Simulation summary

| Compound | Symmetry | Case | Theory | Remark | Result | lab value |
|---|---|---|---|---|---|---|
| cubic perovskite RbMgF3 | Pm-3m | - | PET-MAD-S 1.6+D3(BJ) (machine-learned potential) | - | mean phonon thermal conductivity κ_ph at a temperature of 300 K 6.293 W/mK; directionally averaged lattice thermal conductivity at 300 K without isotope scattering 6.360 W/mK | - |
| stishovite (SiO2) | - | -2% uniaxial strain along [110] | PET-MAD-S 1.6 (machine-learned potential) | - | mean phonon thermal conductivity κ_ph at a temperature of 300 K 87.09 W/mK; in-plane (⊥ c) lattice thermal conductivity at 300 K 73.88 W/mK; c-axis phonon thermal conductivity κ_ph at T = 300 K 113.5 W/mK; directionally averaged lattice thermal conductivity at 300 K without isotope scattering 89.11 W/mK | unstrained SiO2 (P42/mnm): thermal conductivity 80 W/(m K) (single crystal, 295 K, time-domain thermoreflectance) |
| CaCd2P2 | P-3m1 | - | PET-OMAD-S (machine-learned potential) | - | mean phonon thermal conductivity κ_ph at a temperature of 300 K 3.065 W/mK; in-plane (⊥ c) lattice thermal conductivity at 300 K 3.280 W/mK; c-axis phonon thermal conductivity κ_ph at T = 300 K 2.634 W/mK; directionally averaged lattice thermal conductivity at 300 K without isotope scattering 3.103 W/mK | - |
| O3-NaScO2 | - | - | PET-OMat-S (machine-learned potential) | - | mean phonon thermal conductivity κ_ph at a temperature of 300 K 9.727 W/mK; in-plane (⊥ c) lattice thermal conductivity at 300 K 11.94 W/mK; c-axis phonon thermal conductivity κ_ph at T = 300 K 5.300 W/mK; directionally averaged lattice thermal conductivity at 300 K without isotope scattering 9.731 W/mK | - |
| fluorite CdF2 | #225 | - | PET-OMAD-S (machine-learned potential) | - | mean phonon thermal conductivity κ_ph at a temperature of 300 K 3.474 W/mK; directionally averaged lattice thermal conductivity at 300 K without isotope scattering 3.482 W/mK | thermal conductivity 4.3 W/(m K) (300 K) |
| cubic diamond (C) | - | -0.8% uniaxial strain along [001] | PET-OMat-S (machine-learned potential) | - | mean phonon thermal conductivity κ_ph at a temperature of 300 K 2272 W/mK; in-plane (⊥ c) lattice thermal conductivity at 300 K 2274 W/mK; c-axis phonon thermal conductivity κ_ph at T = 300 K 2269 W/mK; directionally averaged lattice thermal conductivity at 300 K without isotope scattering 3213 W/mK | unstrained C (Fd-3m): thermal conductivity 2200 W/(m K) (300 K); unstrained C (diamond, Fd-3m): thermal conductivity 19.5 W/(cm K), or 1950 W/(m K) (300 K) |
| zinc-blende BN | - | at 16 GPa | PBEsol | - | mean phonon thermal conductivity κ_ph at a temperature of 300 K 1095 W/mK; directionally averaged lattice thermal conductivity at 300 K without isotope scattering 2224 W/mK | BN (cubic, F-43m) at ambient pressure: thermal conductivity 6 W/(cm K) (polycrystal) |
| zinc-blende BeS | - | +0.8% uniaxial strain along [111] | PET-MAD-S 1.6 (machine-learned potential) | - | mean phonon thermal conductivity κ_ph at a temperature of 300 K 151.4 W/mK; in-plane (⊥ c) lattice thermal conductivity at 300 K 152.4 W/mK; c-axis phonon thermal conductivity κ_ph at T = 300 K 149.5 W/mK; directionally averaged lattice thermal conductivity at 300 K without isotope scattering 163.6 W/mK | - |
| 3R-CuAlO2 | - | -2% biaxial strain in the (0001) plane | PET-OMat-S (machine-learned potential) | - | mean phonon thermal conductivity κ_ph at a temperature of 300 K 64.19 W/mK; in-plane (⊥ c) lattice thermal conductivity at 300 K 59.03 W/mK; c-axis phonon thermal conductivity κ_ph at T = 300 K 74.51 W/mK; directionally averaged lattice thermal conductivity at 300 K without isotope scattering 65.06 W/mK | unstrained CuAlO2 (delafossite, R-3m): thermal conductivity 3.5 W/(m K) (298 K), thermal conductivity 3.5 W/(m K) (298 K, bulk material) |
| zinc-blende ZnSe | F-43m | - | PBEsol | - | mean phonon thermal conductivity κ_ph at a temperature of 300 K 20.12 W/mK; directionally averaged lattice thermal conductivity at 300 K without isotope scattering 21.18 W/mK | thermal conductivity 19 W/(m K) (300 K) |
| zinc-blende GaP | F-43m | - | PET-MAD-S 1.6 (machine-learned potential) | - | mean phonon thermal conductivity κ_ph at a temperature of 300 K 95.47 W/mK; directionally averaged lattice thermal conductivity at 300 K without isotope scattering 104.7 W/mK | thermal conductivity 75.2 W/(m K) (cubic, 298 K) |
| Li2ZrN2 | #164 | +2% uniaxial strain along [11-20] | PBEsol | doubtful | mean phonon thermal conductivity κ_ph at a temperature of 300 K 11.63 W/mK; directionally averaged lattice thermal conductivity at 300 K without isotope scattering 11.90 W/mK | - |
| MgAl2O4 spinel | Fd-3m | at 3 GPa | PET-OMAD-S (machine-learned potential) | - | mean phonon thermal conductivity κ_ph at a temperature of 300 K 33.52 W/mK; directionally averaged lattice thermal conductivity at 300 K without isotope scattering 33.97 W/mK | MgAl2O4 (spinel, Fd-3m) at ambient pressure: thermal conductivity 14.6 W/(m K) (300 K) |
| O3-NaRhO2 | - | -4.5% biaxial strain in the (0001) plane | PET-OMat-S (machine-learned potential) | - | mean phonon thermal conductivity κ_ph at a temperature of 300 K 28.66 W/mK; in-plane (⊥ c) lattice thermal conductivity at 300 K 39.41 W/mK; c-axis phonon thermal conductivity κ_ph at T = 300 K 7.144 W/mK; directionally averaged lattice thermal conductivity at 300 K without isotope scattering 28.70 W/mK | - |
| antifluorite K2Se | - | - | PET-OMAD-S+D3(BJ) (machine-learned potential) | - | mean phonon thermal conductivity κ_ph at a temperature of 300 K 3.489 W/mK; directionally averaged lattice thermal conductivity at 300 K without isotope scattering 3.527 W/mK | - |
| SrHgO2 | #166 | - | PBEsol | doubtful | mean phonon thermal conductivity κ_ph at a temperature of 300 K 11.16 W/mK; c-axis phonon thermal conductivity κ_ph at T = 300 K 14.86 W/mK; directionally averaged lattice thermal conductivity at 300 K without isotope scattering 11.26 W/mK | - |
| zinc-blende BP | #216 | at 2 GPa | PET-MAD-S 1.6 (machine-learned potential) | - | mean phonon thermal conductivity κ_ph at a temperature of 300 K 479.8 W/mK; directionally averaged lattice thermal conductivity at 300 K without isotope scattering 530.0 W/mK | BP (F-43m) at ambient pressure: thermal conductivity 490 W/(m K) (295 K, time-domain thermoreflectance) |
| InGaAlP3 | #156 | +2.4% uniaxial strain along [0001] | PET-OMAD-S+D3(BJ) (machine-learned potential) | - | mean phonon thermal conductivity κ_ph at a temperature of 300 K 31.27 W/mK; in-plane (⊥ c) lattice thermal conductivity at 300 K 35.41 W/mK; c-axis phonon thermal conductivity κ_ph at T = 300 K 23.01 W/mK; directionally averaged lattice thermal conductivity at 300 K without isotope scattering 31.78 W/mK | - |
| ScGaN2 | P-4m2 | - | PET-MAD-S 1.6 (machine-learned potential) | - | mean phonon thermal conductivity κ_ph at a temperature of 300 K 64.92 W/mK; in-plane (⊥ c) lattice thermal conductivity at 300 K 76.87 W/mK; c-axis phonon thermal conductivity κ_ph at T = 300 K 41.02 W/mK; directionally averaged lattice thermal conductivity at 300 K without isotope scattering 67.54 W/mK | - |
| dolomite CaMgC2O6 | #148 | - | PET-OMat-S (machine-learned potential) | - | mean phonon thermal conductivity κ_ph at a temperature of 300 K 6.112 W/mK; in-plane (⊥ c) lattice thermal conductivity at 300 K 6.430 W/mK; c-axis phonon thermal conductivity κ_ph at T = 300 K 5.476 W/mK; directionally averaged lattice thermal conductivity at 300 K without isotope scattering 6.148 W/mK | thermal conductivity 5.5 W/(m K) (dolomite, polycrystal, 298 K, average over crystal orientations), thermal conductivity 4.7 W/(m K) (dolomite, single crystal, in the basal plane, 298 K), thermal conductivity 4.3 W/(m K) (dolomite, single crystal, along c, 298 K) |
| cubic BAs | #216 | - | PET-OMAD-S (machine-learned potential) | - | mean phonon thermal conductivity κ_ph at a temperature of 300 K 761.7 W/mK; directionally averaged lattice thermal conductivity at 300 K without isotope scattering 831.0 W/mK | thermal conductivity 1160 W/(m K) (zincblende, single crystal, 298 K, natural boron, highest of many spots, time-domain thermoreflectance) |
| InAl2P2As | #119 | -3% biaxial strain in the (001) plane | PET-OMAD-S (machine-learned potential) | - | mean phonon thermal conductivity κ_ph at a temperature of 300 K 22.19 W/mK; in-plane (⊥ c) lattice thermal conductivity at 300 K 24.91 W/mK; directionally averaged lattice thermal conductivity at 300 K without isotope scattering 22.23 W/mK | - |
| TiNiSi | F-43m | at 5 GPa | PET-OMat-S (machine-learned potential) | - | mean phonon thermal conductivity κ_ph at a temperature of 300 K 36.18 W/mK; directionally averaged lattice thermal conductivity at 300 K without isotope scattering 41.20 W/mK | - |
| TiSi2C3 | #156 | +1.5% biaxial strain in the (0001) plane | PET-OMat-S (machine-learned potential) | - | mean phonon thermal conductivity κ_ph at a temperature of 300 K 95.80 W/mK; in-plane (⊥ c) lattice thermal conductivity at 300 K 116.4 W/mK; c-axis phonon thermal conductivity κ_ph at T = 300 K 54.57 W/mK; directionally averaged lattice thermal conductivity at 300 K without isotope scattering 106.1 W/mK | - |
| CdCN2 | #166 | - | PET-MAD-S 1.6 (machine-learned potential) | - | mean phonon thermal conductivity κ_ph at a temperature of 300 K 5.560 W/mK; in-plane (⊥ c) lattice thermal conductivity at 300 K 5.355 W/mK; c-axis phonon thermal conductivity κ_ph at T = 300 K 5.970 W/mK; directionally averaged lattice thermal conductivity at 300 K without isotope scattering 5.603 W/mK | - |
| CaF2 | Fm-3m | -1% biaxial strain in the (001) plane | PET-MAD-S 1.6 (machine-learned potential) | - | mean phonon thermal conductivity κ_ph at a temperature of 300 K 9.896 W/mK; in-plane (⊥ c) lattice thermal conductivity at 300 K 9.570 W/mK; c-axis phonon thermal conductivity κ_ph at T = 300 K 10.55 W/mK; directionally averaged lattice thermal conductivity at 300 K without isotope scattering 9.947 W/mK | unstrained CaF2 (Fm-3m): thermal conductivity 9.7 W/(m K) (295 K, two-strip method), thermal conductivity 10 W/(m K) (300 K); unstrained CaF2 (fluorite, Fm-3m): thermal conductivity 9.71 W/(m K) |
| rock-salt NaCl | Fm-3m | - | PBEsol | - | mean phonon thermal conductivity κ_ph at a temperature of 300 K 5.349 W/mK; directionally averaged lattice thermal conductivity at 300 K without isotope scattering 5.447 W/mK | thermal conductivity 6.4 W/(m K) (rock salt, 298 K) |
| ScInN2 | P-4m2 | +1.2% uniaxial strain along [001] | PET-MAD-S 1.6 (machine-learned potential) | - | mean phonon thermal conductivity κ_ph at a temperature of 300 K 63.25 W/mK; in-plane (⊥ c) lattice thermal conductivity at 300 K 72.22 W/mK; c-axis phonon thermal conductivity κ_ph at T = 300 K 45.30 W/mK; directionally averaged lattice thermal conductivity at 300 K without isotope scattering 63.58 W/mK | - |
| rocksaline MgMoN2 | - | at 8 GPa | PET-OMat-S (machine-learned potential) | - | mean phonon thermal conductivity κ_ph at a temperature of 300 K 65.08 W/mK; in-plane (⊥ c) lattice thermal conductivity at 300 K 81.21 W/mK; c-axis phonon thermal conductivity κ_ph at T = 300 K 32.83 W/mK; directionally averaged lattice thermal conductivity at 300 K without isotope scattering 82.38 W/mK | - |
| 3C-SiC | #216 | -2% uniaxial strain along [110] | PET-MAD-S 1.6 (machine-learned potential) | - | mean phonon thermal conductivity κ_ph at a temperature of 300 K 501.6 W/mK; directionally averaged lattice thermal conductivity at 300 K without isotope scattering 576.0 W/mK | unstrained SiC (3C, F-43m): thermal conductivity 5 W/(cm K) (298 K) |
| calcite (CaCO3) | - | +3% uniaxial strain along [0001] | PET-OMAD-S (machine-learned potential) | - | mean phonon thermal conductivity κ_ph at a temperature of 300 K 2.920 W/mK; in-plane (⊥ c) lattice thermal conductivity at 300 K 2.846 W/mK; c-axis phonon thermal conductivity κ_ph at T = 300 K 3.067 W/mK; directionally averaged lattice thermal conductivity at 300 K without isotope scattering 2.936 W/mK | unstrained CaCO3 (R-3c): thermal conductivity 3.2 W/(m K) (313 K, Colora Thermoconductometer); unstrained CaCO3 (calcite, R-3c): thermal conductivity 4.6 W/(m K) (single crystal, in the basal plane, 273 K), thermal conductivity 5.4 W/(m K) (single crystal, along c, 273 K) |
| MgZnSe2 | #156 | +2% biaxial strain in the (0001) plane | PET-MAD-S 1.6+D3(BJ) (machine-learned potential) | - | mean phonon thermal conductivity κ_ph at a temperature of 300 K 13.26 W/mK; in-plane (⊥ c) lattice thermal conductivity at 300 K 13.95 W/mK; c-axis phonon thermal conductivity κ_ph at T = 300 K 11.88 W/mK; directionally averaged lattice thermal conductivity at 300 K without isotope scattering 14.15 W/mK | - |